Au6Sr2Ba (P6/mmm) by PET-OMat-S (machine-learned potential) -> atomic volume 28 Å3/atom
Au3In (Pmmn) by r2SCAN -> atomic volume 18 Å3/atom [observed: volume = 17.98 Å³/atom (diffraction)]
IrCs4O4 (C2/m) by r2SCAN -> atomic volume 25 Å3/atom
SnRuMnTi (F-43m) by PBEsol -> atomic volume 15 Å3/atom
MnFe2MgN (P4/mmm) by PBEsol -> atomic volume 11 Å3/atom
Rh4Ti4As3P (P-43m) by PBEsol -> atomic volume 16 Å3/atom
WSeTe (C2/m) by r2SCAN+D3(BJ) -> atomic volume 24 Å3/atom
GaAl2Cd3As3Se3 (Cm) by OFR2 -> atomic volume 25 Å3/atom
Hg2Mg3SeTe4 (Cm) by PBEsol -> atomic volume 32 Å3/atom
Pt4Au5 (I4/mmm) by r2SCAN -> atomic volume 16 Å3/atom
Li2O (P4_2/mnm) by PBEsol -> atomic volume 9 Å3/atom [observed: Li2O (Fm-3m): volume = 8.23 Å³/atom (diffraction)]
VFr2OF5 (I4mm) by HSE06 -> atomic volume 22 Å3/atom
HgZn4Se4Te (Cm) by PBEsol -> atomic volume 25 Å3/atom
Cu3SbTeS3 (Cm) by PET-OMat-S (machine-learned potential) -> atomic volume 22 Å3/atom
Gd2S3-type Y2O3 by HSE06 -> atomic volume 13 Å3/atom [observed: Y2O3 (Ia-3): volume = 14.87 Å³/atom (diffraction)]
Cu2Pt6Ca3Ba (R3m) by PBEsol -> atomic volume 18 Å3/atom
Ga4AlP3As2 (R3m) by r2SCAN -> atomic volume 21 Å3/atom
Sc2GeSe (R-3m) by PBEsol -> atomic volume 20 Å3/atom
RhHf5Sb2 (I4/mcm) by r2SCAN -> atomic volume 21 Å3/atom
RuOsTiSi (F-43m) by SCAN -> atomic volume 13 Å3/atom
Cu2NiRh (C2/m) by PBEsol -> atomic volume 12 Å3/atom
La2AlSi (Amm2) by PBEsol -> atomic volume 26 Å3/atom
La4Co3NiO10 (P-1) by MACE-MPA-0 (machine-learned potential) -> atomic volume 14 Å3/atom
AlNaPo2 (I4/mcm) by r2SCAN -> atomic volume 32 Å3/atom
Al4Ag5Ni3Ti4 (P-43m) by vdW-DF2 -> atomic volume 16 Å3/atom
TmNaS2 (R-3m) by MACE-MPA-0 (machine-learned potential) -> atomic volume 23 Å3/atom [observed: volume = 21.88 Å³/atom (293 K, diffraction)]
GaPdLa2 (P4/mmm) by PBEsol -> atomic volume 25 Å3/atom
SnSiGe2 (Imm2) by r2SCAN -> atomic volume 25 Å3/atom
BaSrCrNbO6 (F-43m) by r2SCAN-L (remark: not the ground state) -> atomic volume 13 Å3/atom
Al4GaAg2 (R-3m) by r2SCAN -> atomic volume 16 Å3/atom
ScSeS (P-1) by HSE06 -> atomic volume 21 Å3/atom
Pd3Ta (P6_3/mmc) by r2SCAN+SOC -> atomic volume 15 Å3/atom [observed: Pd3Ta (I4/mmm): volume = 15.01 Å³/atom (diffraction)]